crystal; space group; system; method; result; experiment
orthorhombic Sn2Pb5Se7; Immm; ordering with Immm symmetry, 43% of pairs unlike; HSE; computed direct band gap 0.311 eV; -
TiZrO4; C2/m; -; HSE; computed direct band gap 4.981 eV; TiZrO4 (alloy, Pbcn): band gap 3.65 eV (diffuse reflectance at room temperature)
rhombohedral As2S2Se; R3m; using the Sb2S2Se cell parameters; GW (G₀W₀@r²SCAN); computed direct band gap 0.964 eV; -
orthorhombic AlGa4As2Sb3; Imm2; +2% biaxial (100) strain at constant perpendicular cell length; r²SCAN; computed direct band gap 0.158 eV; -
orthorhombic TaBaNO2; Imma; -; HSE; "computed direct band gap 1.382 eV; direction-averaged hole mass mh (harmonic mean) 0.348 m₀"; -
orthorhombic Ti2Ba3O7; Imm2; biaxially strained by -1% in the (010) plane; SG4; computed direct band gap 2.004 eV; -
monoclinic C3F3BrN2S3; P21/m; -; PBEsol0; computed direct band gap 3.170 eV; -
triclinic C16H16N2S4; P-1; at a pressure of 4 GPa; DD-RSH-CAM; computed direct band gap 3.646 eV; -
rhombohedral RbIBr2; R-3m; [0001] axis strained uniaxially by +1.2%; LDA; computed direct band gap 2.064 eV; -
orthorhombic NaAs3O4I2; Amm2; at a pressure of 4 GPa; M06; computed direct band gap 2.737 eV; -
antifluorite Mg2C; -; [111] axis strained uniaxially by +1%; M06-HF; computed direct band gap 6.137 eV; -
C2Cl4N3As; Cmcm; -; optB88-vdW; computed direct band gap 2.912 eV; -